Formula; Method; Remark; Highest phonon wavenumber at q = 0 (without LO–TO splitting) [cm⁻¹]; measured
MgAl2O4 spinel; r²SCAN; without LO-TO splitting; 770; highest zone-centre phonon = 782 cm⁻¹ (cubic spinel, single crystal, Raman spectroscopy)